Hf3Se5Te in R3, sheet, 1 layer
functional: PBE+D3(BJ)
cleavage energy: 0.42 J/m2

InAlAsSb in P3m1, (11-20) surface, 6.5 Å film
functional: DFT (PBEsol)
surface energy: 0.55 J/m2

WRu in R-3m, (11-20) surface, 5.5 Å film
functional: DFT (PBE)
density of states within about 0.2 eV of the Fermi level: 1.123 states/eV per atom

Al2 As1 B2 P1 Sb2 in R3m, rhombohedral
functional: MACE-MPA-0 (machine-learned potential)
shear modulus (Hill average): 38.62 GPa
Young's modulus (Hill average): 100.4 GPa
elastic constant C11: 151.0 GPa
elastic constant C12: 65.16 GPa
elastic constant C13: 45.47 GPa
elastic constant C33: 142.6 GPa

Zr in Fm-3m, neutral H interstitial, 27-atom cell
functional: DFT (PBE)
density of states within about 0.4 eV of the Fermi level: 1.346 states/eV per atom

La2 N1 P1 in R-3m, rhombohedral, O-for-N substitution (O_N), +1% (0001) biaxial strain ({111} of the parent cubic lattice), 1 out of 7 replaced
functional: DFT (PBE)
substitution energy: -3.67 eV

InGaAlAs3 in P3m1, Si substituting for Ga, 1 in 4
functional: DFT (r2SCAN)
remark: doubtful
net spin moment of the cell: 0.471 μB
largest spin moment on one atom: 0.053 μB

Al1 Pd1 Zn1, thin (110)-oriented layer, ≈8-Å-thick layer
functional: DFT (PBEsol)
density of states within about 0.2 eV of the Fermi level: 0.391 states/eV per atom

Cd2 Se1 Te1(11-20) slab in R3m, rhombohedral, thickness t = 8.9 Å
functional: DFT-LDA
calculated smallest direct gap: 1.329 eV

Al2 F8 K1 Rb1 in Cmmm, orthorhombic, Ge-for-Al substitution (Ge_Al), 1 of 4 replaced
functional: PBE+D3
net spin moment of the cell: 1 μB
largest spin moment on one atom: 0.379 μB

beta-Ga2O3 in C2/m, (100) surface, 6.1 Å film
functional: HSE06@PBE
electron affinity: 4.72 eV
experimental value: electron affinity 4 eV (single crystal, (100) face, photoemission spectroscopy)

Sr2ZrHfO6 in I4/m
functional: optB88-vdW
calculated band gap: 4.00 eV

Hg2 S5 Zn3 in R3m, rhombohedral
functional: DFT (PBEsol)
mean electron mass: 0.07 m_e

Al1 Ga1 N4 Sc2 in P4/mmm, tetragonal
functional: hybrid DFT (HSE06)
remark: doubtful: the step to a band edge, which was taken from another method's bands, may not hold here
calculated band gap: 1.55 eV

Mn1 Sb4 in C2/m, monoclinic
functional: DFT (PBE)
density of states within about 0.2 eV of the Fermi level: 0.558 states/eV per atom
spin polarisation near the Fermi level: -22.34 %
largest spin moment on one atom: 2.765 μB

Al2 As1 P1 in R3m, rhombohedral, Se-for-As substitution (Se_As), +1.5% (0001) biaxial strain ({111} of the parent cubic lattice), 1 out of 7 replaced
functional: DFT (PBEsol)
lattice constant a: 4.001 Å
lattice constant c: 19.08 Å
mean distance from the doped site to its 4 nearest neighbours: 2.541 Å
change in volume per atom: -0.339 %

S3 Se1 Sn2, two-dimensional structure
functional: DFT (PBEsol)
electron affinity: 5.29 eV

2H beta-GaSe, two-dimensional structure, 3L
functional: revPBE+D3
electron affinity: 3.67 eV
experimental value: GaSe (phase not stated): electron affinity 3.35 eV

SiGe in P3m1, neutral Si vacancy, 36-atom cell
functional: DFT (PBE)
mean outward shift of the defect site's first shell of neighbours: -0.164 Å
largest shift of a host atom: 0.257 Å

Pd2 Si2 Th1 in I4/mmm, tetragonal, Pt-for-Pd substitution (Pt_Pd), 1 of 10 replaced
functional: r2SCAN+SOC
density of states within about 0.4 eV of the Fermi level: 0.448 states/eV per atom

Co1 Fe2 Mn1 in P4mm, tetragonal
functional: SevenNet-l3i5 (machine-learned potential)
remark: doubtful: it relaxed to a cell whose proportions differ from the given one's by over 8%
volume: 11.3 Å³/atom

S1 Se5 W3, Sb-for-Se substitution (Sb_Se) (site 2 of 3) in a sheet, 1 of 20 replaced
functional: BLYP
remark: doubtful: it includes the strain energy of another functional's geometry
substitution energy: 2.05 eV

Al5 As3 Ga1 P3 in Pmm2, orthorhombic
functional: DFT (PBE)
hole mass (harmonic mean over directions): 0.261 m_e
shear modulus (Hill average): 43.79 GPa
Young's modulus (Hill average): 109.7 GPa
highest zone-centre vibration of the computed cell: 416.8 cm⁻¹
energy of mixing from GaAl5As6 and GaAl5P6 in the Pmm2 structure: 8.300 meV/atom
Poisson's ratio (Hill average): 0.252

Ga2 Nb1 Sc1, thin (110)-oriented layer, ~8 Å thick, outermost Nb replaced by Ta
functional: DFT (PBEsol)
mean distance to the nearest neighbour: 2.802 Å
height between the outermost atoms: 6.530 Å
distance from a replaced site to the nearest atom of the rest of the film: 2.727 Å